Simulation summary

[PBEsol+U] β-manganese pyrovanadate, (001) plane strained biaxially by -2.4%: atomic volume = 12.3 Å³ per atom [lab value: unstrained Mn2V2O7 (C2/m): volume = 12.85 Å³/atom (diffraction)]
[PBEsol] tetragonal HfZrTi6Mn4 (space group I4/mmm, no. 139): atomic volume = 14.8 Å³ per atom
[mBEEF] tetragonal Cu3Sn (space group I4/mmm, no. 139): atomic volume = 13.8 Å³ per atom [lab value: Cu3Sn (Cmcm): volume = 14.27 Å³/atom (293 K, diffraction)]
[r2SCAN] tetragonal Mn2Au3 (space group I4/mmm, no. 139): atomic volume = 16.7 Å³ per atom
[r2SCAN] monoclinic La2Y2PtCu3 (space group Cm, no. 8): atomic volume = 23.4 Å³ per atom
[PBEsol] tetragonal Sr2RhFeSi2 (space group P-4m2, no. 115): atomic volume = 22.9 Å³ per atom
[PET-OMat-S (machine-learned potential)] trigonal HfZr3Pb2As2 (space group P3m1, no. 156): atomic volume = 23.0 Å³ per atom
[LDA] Y4AsC2Se (space group P2/m): atomic volume = 18.9 Å³ per atom
[PBEsol] monoclinic BiSbSe3 (space group P21/m, no. 11): atomic volume = 29.3 Å³ per atom
[HISS] monoclinic Nb2Mo5 (space group C2/m, no. 12), (001) plane strained biaxially by +3%: atomic volume = 16.5 Å³ per atom
[Stillinger-Weber (force field)] monoclinic ZnCd4Se2Te3 (space group Cm, no. 8): atomic volume = 30.2 Å³ per atom
[HSE06] monoclinic Pb5HgS6 (space group C2/m, no. 12), (001) plane strained biaxially by -0.8%: atomic volume = 25.5 Å³ per atom
[MACE-MPA-0 (machine-learned potential)] tetragonal Mg3BeN2O (space group P4/mmm, no. 123): atomic volume = 10.3 Å³ per atom
[LAK] orthorhombic Li5NI2 (space group Immm, no. 71): atomic volume = 21.0 Å³ per atom
[MACE-MPA-0+D3(BJ) (machine-learned potential)] bismuthinite (bismuth sulfide): atomic volume = 24.4 Å³ per atom [lab value: volume = 25.36 Å³/atom (diffraction)]
[LAK] WAl2 (space group P6422), at 6 GPa: atomic volume = 14.9 Å³ per atom
[rev-vdW-DF2] trigonal MoGeO2 (space group P3m1, no. 156): atomic volume = 12.2 Å³ per atom
[PBEsol] orthorhombic Fr9SbP2 (space group Immm, no. 71): atomic volume = 44.9 Å³ per atom
[SevenNet-0 (machine-learned potential)] rhombohedral CaBi2ZrO6 (space group R3, no. 146): atomic volume = 15.5 Å³ per atom
[PBEsol] hexagonal TaW2 (space group P63/mmc, no. 194): atomic volume = 17.1 Å³ per atom
[PBEsol] triclinic Pd10SeS7 (space group P1, no. 1): atomic volume = 16.5 Å³ per atom
[r²SCAN+rVV10] orthorhombic Cr3Cu (space group Cmmm, no. 65): atomic volume = 11.3 Å³ per atom
[SevenNet-0 (machine-learned potential)] rhombohedral Tl4MnSnF12 (space group R-3m, no. 166), external pressure of 8 GPa: atomic volume = 14.5 Å³ per atom
[SevenNet-l3i5 (machine-learned potential)] rhombohedral Au6Al (space group R-3, no. 148), external pressure of 15 GPa: atomic volume = 16.3 Å³ per atom
[r2SCAN] ScRhPtSn (space group I-4m2), +1.5% biaxial strain in the (110) plane: atomic volume = 17.3 Å³ per atom
[PBEsol] orthorhombic Hf2Ga3 (space group Cmcm, no. 63): atomic volume = 17.3 Å³ per atom [lab value: Hf2Ga3 (Fdd2): volume = 17.53 Å³/atom (diffraction)]
[r²SCAN+D3(BJ)] tetragonal bismuth oxybromide (space group P4/nmm, no. 129): atomic volume = 20.9 Å³ per atom [lab value: volume = 20.64 Å³/atom (diffraction)]
[PBEsol] Sc3GaO6 (space group R3): atomic volume = 11.1 Å³ per atom
[HSE06] hexagonal Hf2RuAl3 (space group P63/mmc, no. 194), +1.2% [11-20] uniaxial strain: atomic volume = 16.8 Å³ per atom
[rVV10] C2H6N4Se2 (space group P21/c): atomic volume = 11.4 Å³ per atom
[HSE06] Ni2AuCuSn4 (space group P-3m1): atomic volume = 18.6 Å³ per atom
[PET-MAD-S 1.6 (machine-learned potential)] orthorhombic Ti4RhCu (space group Cmmm, no. 65): atomic volume = 15.3 Å³ per atom